Simulation summary

compound, space group, theory, result, experimental value
LaCl₃, Fm-3m, HSE06, calculated bandgap energy 3.8 eV, "LaCl3 (P63/m): optical gap = 6.53 eV (10 K, luminescence excitation spectrum)"
filled skutterudite EuRu₄Sb₁₂, -, PBE+U, a-axis length 9.401 Å, a = 9.282 Å (X-ray diffraction)